{"compound": "PbAg2C2O6", "space_group": "P-3", "method": "r2SCAN+rVV10", "average volume per atom [A^3/atom]": 14.0}
{"compound": "BaZnHgGa2", "space_group": "Imm2", "method": "HSE06 hybrid DFT", "average volume per atom [A^3/atom]": 24.0}
{"compound": "HfGa2-type TiAl2", "system": "+0.75% biaxial strain in the (001) plane", "method": "PET-OMAD-S (machine-learned potential)", "average volume per atom [A^3/atom]": 15.7, "experiment": "unstrained TiAl2 (Cmmm): volume 16.09 Å³/atom (diffraction)"}
{"compound": "RhPt5Al4", "space_group": "P4/mmm", "method": "GGA-PBEsol", "average volume per atom [A^3/atom]": 14.2}
{"compound": "HgCd3TeSe3", "space_group": "R3m", "method": "MACE-MPA-0 (machine-learned potential)", "average volume per atom [A^3/atom]": 32.0}
{"compound": "Rb2SrCdP2", "space_group": "P-4m2", "method": "r2SCAN+D4+SOC", "average volume per atom [A^3/atom]": 31.3}
{"compound": "Y3Si", "space_group": "Pm-3m", "method": "mBEEF", "average volume per atom [A^3/atom]": 25.3}
{"compound": "Mg2HgZnS4", "space_group": "R3m", "system": "R3m order with 10% unlike pairs", "method": "GGA-PBEsol", "average volume per atom [A^3/atom]": 22.4}
{"compound": "B-Ta2O5", "space_group": "C2/c", "system": "-4.5% uniaxial strain along [100]", "method": "r2SCAN meta-GGA", "average volume per atom [A^3/atom]": 11.8, "experiment": "unstrained Ta2O5 (Pmmm): volume 12.73 Å³/atom (diffraction)"}
{"compound": "Zr5SSe9", "space_group": "P3m1", "system": "-1% biaxial strain in the (0001) plane", "method": "r2SCAN+D3(BJ)", "average volume per atom [A^3/atom]": 24.9}
{"compound": "SrPd2Si2", "space_group": "P4/nmm", "method": "r2SCAN meta-GGA", "average volume per atom [A^3/atom]": 18.5}
{"compound": "Ba2ZnMoO6", "space_group": "Fm-3m", "method": "HSE06 hybrid DFT", "average volume per atom [A^3/atom]": 13.3}